First-principles data

Calculations on a neutral Zn-on-Rh antisite (4-fold site) in La2Rh3ZnGe4 in P-4m2 (30-atom cell) with optB88-vdW yield a density of states within about 0.4 eV of the Fermi level of 0.532 states/eV per atom.
Calculations on Mo substituting for Au in Nb3Au in Pm-3n (1 in 8) with AM05 yield a density of states within about 0.4 eV of the Fermi level of 1.094 states/eV per atom.
Calculations on a substitutional Na impurity at the Zr site (NaZr) (14-fold site) in Zr5Ga4 in No. 193 (sublattice concentration 1/20) with r2SCAN yield a density of states within about 0.4 eV of the Fermi level of 0.809 states/eV per atom.
With LDA, we obtain for Sc4PAsBiSb in No. 74 a density of states within about 0.4 eV of the Fermi level of 0.253 states/eV per atom.
With PBEsol, we obtain for a neutral H interstitial in Ti2Pt2Pd in P4/mbm (30-atom cell) a density of states within about 0.4 eV of the Fermi level of 0.733 states/eV per atom.
Calculations on Sc5Ir6Sn in No. 12 with rev-vdW-DF2 yield a density of states within about 0.4 eV of the Fermi level of 0.331 states/eV per atom.
Calculations on Pd substituting for Pt in MgIrPtZn in F-43m (1 in 8) with r2SCAN+D3(BJ) yield a density of states within about 0.4 eV of the Fermi level of 0.273 states/eV per atom.
Calculations on a neutral native Ge interstitial (Ge_{i}) in Nb5Ge3 in No. 193 (32 atoms per supercell) with LDA yield a density of states within about 0.4 eV of the Fermi level of 0.616 states/eV per atom.
Calculations on LaRhIn2 in Cmcm with r2SCAN yield a density of states within about 0.4 eV of the Fermi level of 0.438 states/eV per atom.
Calculations on YNbSn in No. 129 with r2SCAN yield a density of states within about 0.4 eV of the Fermi level of 0.762 states/eV per atom.
Calculations on a substitutional Cu impurity at the Pd site (Cu_{Pd}) in VPd2Ag in No. 123 (sublattice concentration 1/16) with AM05 yield a density of states within about 0.4 eV of the Fermi level of 0.851 states/eV per atom.
Experimentally, Mn2AlB2 (Cmmm) has an ordered moment of 0.71 μB (for Mn, 1.6 K, neutron powder diffraction). With PBEsol, we obtain for manganese aluminum boride MAB phase a density of states within about 0.4 eV of the Fermi level of 0.600 states/eV per atom, a spin polarisation near the Fermi level of 13.15 % and a largest spin moment on one atom of 0.333 μB.
Calculations on a substitutional Sb impurity at the Se site (SbSe) in tricobalt tetraselenide in No. 141 (sublattice concentration 1/16) with r2SCAN+SOC yield a density of states within about 0.4 eV of the Fermi level of 0.730 states/eV per atom.
Calculations on Fe5Al2Si in Fmmm with PBEsol (remark: doubtful: the average over energy may be far from the value at the Fermi level itself, and can even change the other way) yield a density of states within about 0.4 eV of the Fermi level of 0.758 states/eV per atom.
Calculations on Y2AuIn8 in Cmmm with r2SCAN yield a density of states within about 0.4 eV of the Fermi level of 0.389 states/eV per atom.
Calculations on BaPtCu in P-6m2 with PBEsol yield a density of states within about 0.4 eV of the Fermi level of 0.439 states/eV per atom.